BLYP predicts that Mg2Cd3S5 [I-4m2] has a cell volume per atom of 26.0 Å3/atom.
r2SCAN gives PtAu5 [P-62m] a cell volume per atom of 17.1 Å3/atom.
PBEsol predicts that Ni5PdSi3 [Amm2] has a cell volume per atom of 11.3 Å3/atom.
HSE06 gives Hf2RuPdBi2 [I-42d] a cell volume per atom of 21.7 Å3/atom.
r2SCAN gives InRu4Zr5 [P4/mmm] (uniaxially strained by +1.2% along [100]) a cell volume per atom of 18.4 Å3/atom.
r2SCAN predicts that MoNb3N2 [P3m1] has a cell volume per atom of 13.3 Å3/atom.
rev-vdW-DF2 gives Sn2TaSSe5 [P3m1] (biaxial ε∥ = -0.75%, (0001) plane) a cell volume per atom of 24.0 Å3/atom.
GFN1-xTB (tight binding) gives Rh (uniaxially strained by -1% along [110]) a cell volume per atom of 14.2 Å3/atom. Measurements on unstrained Rh (Fm-3m) find a volume of 13.75 Å³/atom (diffraction).
PBEsol predicts that BaMgCu2P2 [P-3m1] (+1.5% biaxial strain in the (10-10) plane) has a cell volume per atom of 18.5 Å3/atom.
PET-OMat-S (machine-learned potential) gives Ti2CoS4 [C2/m] (P = 4 GPa) a cell volume per atom of 15.0 Å3/atom.
PBEsol predicts that Bi2MgBa2 [Cmc21] has a cell volume per atom of 38.9 Å3/atom.
HSE06 gives Ga3Al3Mn2 [C222] (biaxial ε∥ = -2.4%, (001) plane) (remark: doubtful) a cell volume per atom of 15.6 Å3/atom.
MACE-MPA-0 (machine-learned potential) predicts that Bi2AgSb [Pmmm] has a cell volume per atom of 29.8 Å3/atom.
r2SCAN gives TiBa2O3H [Immm] a cell volume per atom of 15.3 Å3/atom.
PET-MAD-S 1.6 (machine-learned potential) gives Mg5Sr2Si3 [P4mm] a cell volume per atom of 24.0 Å3/atom.
r2SCAN gives CdSe [I-43m] a cell volume per atom of 36.9 Å3/atom. As measured, CdSe (P63mc) has a volume of 28.05 Å³/atom (diffraction).